DFT results

At the PBE level, a neutral Sb antisite on the In site (next to 2 As and 2 Sb) in orthorhombic ordered InP₀.₂₅As₀.₅Sb₀.₂₅ [Amm2, No. 38] (32-atom cell, from the pure elements) shows an energy of formation of 1.4 eV. According to PBE, orthorhombic ordered Si₀.₅Ge₀.₅O₂ [C222₁, No. 20] (remark: doubtful: it includes the strain energy of another functional's geometry) has an E_form of -2.2 eV per atom. In experiments on MgSiO3 (Pbca), the volume is 10.40 Å³/atom (diffraction). According to PBEsol, MgSiO3 [C2/m] has an atomic volume of 9 A^3/atom. According to PBE, hexagonal intermetallic PtAu (112̄0) [P6̄m2, No. 187] (9.7 Å film) (remark: doubtful) has a density of states N(E) averaged over approximately EF ± 0.2 eV of 0.639 states/eV per atom. At the PBE+D3 level, monoclinic ordered Cd₀.₅Hg₀.₅Cl₂ [C2/m, No. 12] shows a direction-averaged hole mass mh (harmonic mean) of 1.274 m_e. At the HSE06@PBE level, the (10-10) surface of K2PtF6 [P-3m1] (10.2 Å film) shows an electron affinity of 2.8 eV. At the PBE level, trigonal intermetallic PbSnBi₂ (112̄0) [P3m1, No. 156] (10.1 Å film) shows a vacuum work function of 4.0 eV. As measured, bulk In0.5Ga0.5P (alloy, F-43m) has a band gap of 1.92 eV (298 K, totally disordered alloy, near 1:1 Ga:In). At the HSE06 level, trigonal ordered In₀.₅Ga₀.₅P (112̄0) [P3m1, No. 156] (4.0 Å film) shows a calculated lowest direct band-gap energy E_dir of 2.728 eV. According to r2SCAN, CuAlHfTiO6 [R3] (remark: doubtful: it includes the strain energy of another functional's geometry) has a CuAlTi₂O₆–CuAlHf₂O₆ mixing energy (R3 endmembers as reference) of 9.882 meV atom⁻¹. At the LDA level, rhombohedral ordered PbS₀.₆Te₀.₄ (112̄0) [R3̄m, No. 166] (8.6 Å film) shows a valence band maximum below the vacuum level of 4.8 eV. According to r2SCAN, InAlAs2 [P3m1] has an E_form of -0.5 eV per atom. According to PBE, rhombohedral ordered Cd₀.₅Hg₀.₅S₀.₅Se₀.₅ (112̄0) [R3m, No. 160] (4.3 Å film) has an electron affinity of 4.1 eV. When GaAs (F-43m) is measured, the volume is 22.59 Å³/atom (diffraction). At the bond-order (force field) level, wurtzite GaAs shows an atomic volume of 23 A^3/atom. At the PBEsol level, a substitutional Ag impurity at the Pb site in tetragonal intermetallic Pd₆ZnPb [P4/mmm, No. 123] (1 in 4) shows a substitution energy E_sub of 1.1 eV. At the PET-MAD-S 1.6 (machine-learned potential) level, TaNb3Ge2Se2 [C2] shows a modulus of rigidity (Hill average) of 90.73 GPa, a polycrystalline Young's modulus (Hill) of 228.5 GPa, a max. Γ phonon freq. (computed cell) of 301.3 cm^-1 and a Nb₂GeSe–Ta₂GeSe mixing energy (Imm2 endmembers as reference) of 3.110 meV atom⁻¹. At the SevenNet-l3i5 (machine-learned potential) level, rhombohedral HfZrCN [R3m, No. 160] shows an E_form of -1.4 eV per atom. According to PBE+D3(BJ), B substituting for Si in GeSi2N4 [I-42d] (1 in 8) (remark: doubtful: it includes the strain energy of another functional's geometry) has a substitution energy E_sub of 2.6 eV. According to PBEsol, a substitutional Ag impurity at the Mg site (site 2 of 2) in hexagonal intermetallic Mg₆AlSn [P6̄m2, No. 187] (1 in 18) has a density of states N(E) averaged over approximately EF ± 0.4 eV of 0.415 states/eV per atom. According to PET-MAD-S 1.6 (machine-learned potential), Zn2Al3 [Immm] has an incompressibility of 67 GPa. At the r2SCAN level, a neutral Ti monovacancy (next to 2 C and 4 N) in triclinic Ti₆CN₅ [P1̄, No. 2] (24-atom cell) shows a density of states N(E) averaged over approximately EF ± 0.4 eV of 0.315 states/eV per atom. According to PBE, a neutral Ga antisite on the Se site (3-fold site) in cubic gallium tantalum selenide (GaTa₄Se₈) [F4̄3m, No. 216] (26-atom cell, from the pure elements) (remark: doubtful: it includes the strain energy of another functional's geometry) has an energy of formation of 2.7 eV. At the PBEsol level, the (010) surface of In2AuSb3 [Imm2] (14.0 Å film) shows an average nearest-neighbor distance ⟨dNN⟩ of 2.717 Å, a z_max − z_min of the slab's atomic positions of 12.17 Å and a shortest nearest-neighbor distance of 2.629 Å. According to LDA, the (11-20) surface of GaAlN2 [P3m1] (4.7 Å film) has a valence band maximum below the vacuum level of 5.7 eV. At the PBEsol level, a neutral In-on-Ti antisite in ZrTiInN [P-6m2] (32-atom cell, from the pure elements) (remark: doubtful: it includes the strain energy of another functional's geometry) shows an energy of formation of 3.5 eV. Experimentally, ZrO2 (Pca21) has a volume of 11.28 Å³/atom (diffraction). According to SevenNet-0+D3(BJ) (machine-learned potential), orthorhombic zirconium oxide (ZrO₂) [Pca2₁, No. 29] has an atomic volume of 12 A^3/atom. At the PBEsol level, hexagonal intermetallic RuIr (112̄0) [P6̄m2, No. 187] (8.1 Å film) shows a vacuum work function of 4.9 eV. According to PBE, a neutral Si monovacancy in orthorhombic ZrSiC₂ [Pmc2₁, No. 26] (32-atom cell) has a mean radial displacement of the defect's first coordination shell (positive outward) of 0.013 Å and a largest displacement magnitude among host-lattice atoms of 1.203 Å. At the PBEsol level, rhombohedral ordered InP₀.₅Sb₀.₅ (112̄0) [R3m, No. 160] (8.9 Å film) shows an electron affinity of 4.1 eV. According to r²SCAN+D3(BJ), I substituting for Te in Mo2S2SeTe [P3m1] (1 in 4) has an a of 3.287 Å, a lattice parameter c of 12.96 Å and a lattice volume change on a per-atom basis of -0.148 %. According to LAK, a neutral Te monovacancy in orthorhombic potassium sodium telluride (KNaTe) [Pnma, No. 62] (24-atom cell) has a calculated largest eigenvalue gap in the neighborhood of the Fermi level of 1.379 eV and a calculated HOMO-LUMO gap of 1.031 eV. According to PBEsol, InAlSe3 [Cc] (remark: doubtful) has an ε(0) of 11. According to PBE, hexagonal ordered FeSe₀.₅Te₀.₅ [P6̄m2, No. 187] has an atomic volume of 18 A^3/atom.